formula; symmetry; case; functional; remark; result; measured
Zr6AgAuZn4; I4/mmm, #139; -; PBEsol; doubtful: the cells may differ in a second way, such as a distortion that only some of them made, so their differences needn't come from the stated change; "density of states within about 0.4 eV of the Fermi level 0.919 states/eV per atom; highest zone-centre vibration of the computed cell 237.6 cm⁻¹; energy of mixing from Zr3AgZn2 and Zr3AuZn2 in the P4/mmm structure -4.084 meV/atom"; -
PdZn3; I4/mmm, #139; -; LDA; -; "density of states within about 0.2 eV of the Fermi level 0.212 states/eV per atom; mean Fermi velocity 10.42 10⁵ m/s; Drude plasma energy (mean over directions) 7.385 eV; Drude plasma energy (in the basal plane) 8.062 eV; Drude plasma energy (along c) 5.796 eV; resistivity times mean free path, ρλ (mean over directions) 10.27 10⁻¹⁶ Ω m²"; -
perovskite KZnF3; Pm-3m; -; r2SCAN; -; "lowest optical phonon at the zone centre (negative if imaginary) 131.9 cm⁻¹; mean lattice thermal conductivity at 300 K 3.288 W/(m K); mean lattice thermal conductivity at 300 K with a single isotope of each element 3.299 W/(m K)"; thermal conductivity 5.5 W/(m K) (295 K)
pyrite-type SnO2; Pa-3; +1% uniaxial strain along [111]; PBEsol; -; lowest optical phonon at the zone centre (negative if imaginary) 94.26 cm⁻¹; -
Ge2Ga2Se5; R3m; -; r2SCAN+rVV10; -; volume 22.4 Å³/atom; -
NiGaO3; P63/mmc, #194; +1% equibiaxial strain in (11-20); SevenNet-0 (machine-learned potential); without LO-TO splitting; top optical phonon 595 cm-1; -
GaSF; R3m, #160; under 8 GPa; HSE06+D3; -; lowest optical phonon at the zone centre (negative if imaginary) 124.0 cm⁻¹; -
Ba4H4At3I; I4mm, #107; -; optB88-vdW; -; bulk modulus 26 GPa; -
TiCo2Al2; I4/mmm; -; LDA; -; net moment 0.49 μB/atom; -
HfVTi2N4; Pmm2, #25; -; r2SCAN; -; "density 8.057 g/cm³; mean distance to the nearest neighbour 2.121 Å; lattice constant a 2.953 Å; lattice constant b 5.220 Å; lattice constant c 5.097 Å; mean distance from the V site to its 6 nearest neighbours 2.132 Å"; -
Sc2Nb2SnGe; Imma, #74; -; r2SCAN; -; "density of states within about 0.4 eV of the Fermi level 0.737 states/eV per atom; highest zone-centre vibration of the computed cell 260.9 cm⁻¹"; -
Cs2SrMnI6; Fm-3m, #225; -; r2SCAN; -; net moment 0.50 μB/atom; -